First-principles data

compound  space group  case  theory  calculated energy band gap [eV]  expt.
defect chalcopyrite cadmium aluminum selenide  -  (001) plane strained biaxially by -0.8%  HSE06@PBE  2.99  unstrained CdAl2Se4 (I-4): band gap 2.95 eV (single crystal, 295 K, transmittance and reflectance)
NaLaTa2O6  Fm-3m  -  optB88-vdW  0.00  -
Ti2Ta2SSe7  P3m1  -  rev-vdW-DF2  0.00  -
PbZn2SnSe4  Pmmm  lattice parameters set to PbZn2SnS4 values  DFT (PBEsol)  0.00  -
Kr (krypton)  P63/mmc  -  r2SCANh  8.77  Kr (solid): band gap 11.6 eV (between occupied and unoccupied single-particle bands)
Ge3Cl2Br4  P-3m1  -  HSE06 hybrid DFT  3.07  -
Ti2W2N3  I4/mmm  -  DFT-LDA  0.00  -
CaGa2SiO6  Cc  -  TASK  5.38  -
Cr2RuPt  Pmmm  -  OFR2  0.00  -
InAl3S4  P63mc  -  N12-SX  2.25  -
Co4Ag3  R-3m  lattice parameters set to Co4Cu3 values  r2SCAN meta-GGA  0.00  -
Ti2HfZrRh12  I4/mmm  lattice parameters set to Sc2HfZrRh12 values  DFT (PBEsol)  0.00  -
In4AlP2Sb3  Imm2  lattice parameters set to In4AlAs2Sb3 values  HSE06 hybrid DFT  0.42  -
In2Ga3P5  Cm  +2.4% strain along the [010] axis, no transverse cell relaxation  r2SCAN meta-GGA  1.44  Ga0.6In0.4P (alloy, F-43m): optical gap 1.85 eV (continuous film 3-3.5 nm thick on GaP(111), ion-implanted and annealed, light absorption edge extrapolation)
Rb2TiWN4  I-4  +2% biaxial strain in the (001) plane, other dimensions held  SCAN+rVV10  1.96  -
Mn4FePtNi4  P4mm  (001) plane strained biaxially by -0.8%  HSE06 hybrid DFT  0.00  -
Bi5SbS4Te5  P3m1  (0001) plane strained biaxially by +1%  HSE06+D3  0.57  -
CrAsSiO  Pmmn  up-up-down-down spin configuration  DFT-LDA  0.00  -
TiSnTaTe6  P3m1  -  HSE06+D3(BJ)  0.00  -
BiSbSe3  C2/m  -  HSE06+D3  1.05  -
Sr2YO3  P-3m1  33% unlike-species pairs, P-3m1 ordering  SCAN+rVV10  0.00  -
Cd5Hg2S7  R3m  -  DFT-LDA  0.41  -
Ag6AlIn3  Cm  -  DFT-LDA  0.00  -
MnTe2 (manganese ditelluride)  P63mc  lattice parameters set to TiTe2 values  HSE06 hybrid DFT  0.00  -
C3I6  P-1  -  optB86b-vdW  0.78  -
SrPb2SnTe4  P4/mmm  applied [110]–[001] shear of +2.25%  vdW-DF-cx  0.73  -
S (sulphur)  I4/mmm  external pressure of 3 GPa  rVV10  0.00  S (Fddd) at ambient pressure: band gap 2.65 eV (298 K)
β-MoGe2  I4/mmm  +2.4% biaxial strain in the (100) plane  HSE06 hybrid DFT  0.00  unstrained MoGe2 (phase not stated): band gap 0 eV (metallic, no gap)
PtNi3Si2  P-6m2  external pressure of 1.5 GPa  HSE12  0.00  -
Au3Ag2Zn  Cmmm  -  OFR2  0.00  -
Cr2PdTe6  P-31m  -  HSE06 hybrid DFT  0.00  -
Fe5Pt4  I4/mmm  NSP calculation  TM  0.00  -